Computed values

| crystal | symmetry | system | functional | remark | top optical phonon [cm-1] | measured |
|---|---|---|---|---|---|---|
| orthorhombic lead tetroxide | Pbam | - | r²SCAN | without LO-TO splitting | 516 | Pb3O4 (minium, P42/mbc): highest zone-centre phonon = 548 cm⁻¹ (powder, 295 K, micro-Raman) |
| CoPdZn2N | P4/mmm | - | r²SCAN | without LO-TO splitting | 786 | - |
| kesterite SnZnAg₂Te₄ | - | +2.25% biaxial strain in the (001) plane, other dimensions held | LDA | without LO-TO splitting | 170 | - |
| Bi2Sb2S3Te3 | R-3m | +4.5% shear strain between [1-100] and [0001] | rVV10 | without LO-TO splitting | 230 | - |
| defect chalcopyrite manganese selenogallate | - | -2.4% biaxial strain in the (001) plane | HSE | without LO-TO splitting | 257 | unstrained MnGa2Se4 (I-4): highest zone-centre phonon = 255.3 cm⁻¹ (single crystal, 295 K, polarised Raman) |
| monoclinic Sr₆S₅Se | C2/m | +1.5% biaxial strain in the (001) plane | HSE | without LO-TO splitting | 233 | - |
| GaAlAsSb | Pmc21 | +1% biaxial strain in the (100) plane, other dimensions held | GGA-PBEsol | without LO-TO splitting | 337 | - |
| cubic Hf₃Sb | Pm3̄m | - | rev-vdW-DF2 | without LO-TO splitting | 158 | - |
| cubic PdAuTi₆ | Pm3̄ | - | GGA-PBEsol | without LO-TO splitting | 296 | - |
| Cd5Se3Te2 | R3m | - | HSE | without LO-TO splitting | 194 | - |
| Cd3Hg3Se5Te | P3m1 | -1.5% biaxial strain in the (10-10) plane, other dimensions held | Stillinger-Weber (force field) | without LO-TO splitting | 258 | - |
| trigonal CdMgSTe | P3m1 | - | GGA-PBEsol | without LO-TO splitting | 343 | - |
| Si3CSn2 | Imm2 | +1.5% biaxial strain in the (100) plane, other dimensions held | PET-OMAD-S (machine-learned potential) | without LO-TO splitting | 515 | - |
| tetragonal PbMgCs₂Te₄ | I4̄2m | - | GGA-PBEsol | without LO-TO splitting | 233 | - |
| Ba4Ge3O10 | I4/mmm | +1.5% uniaxial strain along [110] | HSE | without LO-TO splitting | 637 | - |
| cubic Laves phase Co₂Ti | - | +3% biaxial strain in the (110) plane | GGA-PBEsol | without LO-TO splitting | 372 | - |
| monoclinic ordered Ga₀.₅Al₀.₅Sb | P2/m | - | PET-OMAD-S (machine-learned potential) | without LO-TO splitting | 369 | - |
| monoclinic ordered GeS₀.₅Te₁.₅ | Cm | -0.8% biaxial strain in the (001) plane | rVV10 | without LO-TO splitting | 341 | - |
| orthorhombic CuPd₃ | Pmm2 | - | EAM (force field) | without LO-TO splitting | 217 | - |
| cubic InSr₃O | Pm3̄m | -2% biaxial strain in the (001) plane | GGA-PBEsol | without LO-TO splitting | 252 | - |
| monoclinic KCsGe₂F₆ | Pm | - | PET-MAD-S 1.6 (machine-learned potential) | without LO-TO splitting | 563 | - |
| tetragonal OsAgCsO₄ | I4̄ | on the lattice of CsNaOsO4 | r²SCAN | without LO-TO splitting | 869 | - |
| rhombohedral AuSr₂O₂Cl | R3̄m | - | GGA-PBEsol | without LO-TO splitting | 600 | - |
| trigonal CdPb₂S₂Se | P3̄m1 | at 3 GPa | GGA-PBEsol | without LO-TO splitting | 252 | - |
| tetragonal AlPt₂Ti₃ | P4/mmm | - | HSEsol | without LO-TO splitting | 333 | - |
| monoclinic seleninyl difluoride | P2₁/m | at 1 GPa | r2SCAN+D3(BJ) | without LO-TO splitting | 1030 | - |
| tetragonal Al₂GeS | I4̄2d | -1.5% biaxial strain in the (110) plane | SevenNet-l3i5 (machine-learned potential) | without LO-TO splitting | 326 | - |
| rhombohedral Ba₂PBr | R3̄m | - | GGA-PBEsol | without LO-TO splitting | 215 | - |
| RhSn2 | Fm-3m | +1% biaxial strain in the (001) plane | HSE | without LO-TO splitting | 162 | - |
| KScPo2 | P63/mmc | - | r²SCAN | without LO-TO splitting | 225 | - |
| orthorhombic VK₂I₃F | Immm | - | PET-OMat-S (machine-learned potential) | without LO-TO splitting | 350 | - |
| orthorhombic MoHf₃C₄ | Cmmm | - | MACE-MPA-0 (machine-learned potential) | without LO-TO splitting | 718 | - |